ordered Ga0.8Al0.2Sb in I-4, #82 by r²SCAN -> atomic volume 29.0 Å^3/atom
FeNi2Ag in R-3m by r²SCAN -> atomic volume 12.7 Å^3/atom
Sn3BiSbSe6 in P312 by PET-OMAD-S (machine-learned potential) -> atomic volume 28.1 Å^3/atom
NaAlSe2 in I-42d by N12 -> atomic volume 25.7 Å^3/atom [observed: NaAlSe2 (C2/c): volume 24.88 Å³/atom (diffraction)]
Ta5Cr in P4/mmm, #123 by SevenNet-l3i5 (machine-learned potential) -> atomic volume 17.2 Å^3/atom
Hf3Sb in Pm-3n, #223 by r²SCAN+D3(BJ) -> atomic volume 21.0 Å^3/atom
MoW2Rh5 in Amm2, #38 by HISS+SOC -> atomic volume 14.0 Å^3/atom
Cu3Ge in Pm-3m by SCAN+rVV10 -> atomic volume 12.1 Å^3/atom
BaZnF5 in C2/c, #15 by HSE06 -> atomic volume 17.9 Å^3/atom
cuprite (cuprous oxide), under 4 GPa by vdW-DF3-opt1 -> atomic volume 12.3 Å^3/atom [observed: Cu2O (Pn-3m) at ambient pressure: volume 12.97 Å³/atom (diffraction)]
MgCd3O4 in P-43m, -0.75% uniaxial strain along [110] by r²SCAN -> atomic volume 15.0 Å^3/atom
In2AlGaP3As in Cm, #8, under biaxial strain of +0.5% in the (010) plane by GFN1-xTB (tight binding) -> atomic volume 24.0 Å^3/atom
Ni2CuAl in I4/mmm, #139 by r²SCAN -> atomic volume 11.2 Å^3/atom
KFe2IO6 in R3, #146 by PBEsol -> atomic volume 12.7 Å^3/atom
AgCu5 in P4/mmm, #123, +1.5% axial strain in the [110] direction by PBEsol -> atomic volume 12.3 Å^3/atom
Cu2Al3 in I4/mmm by HSE06 -> atomic volume 14.2 Å^3/atom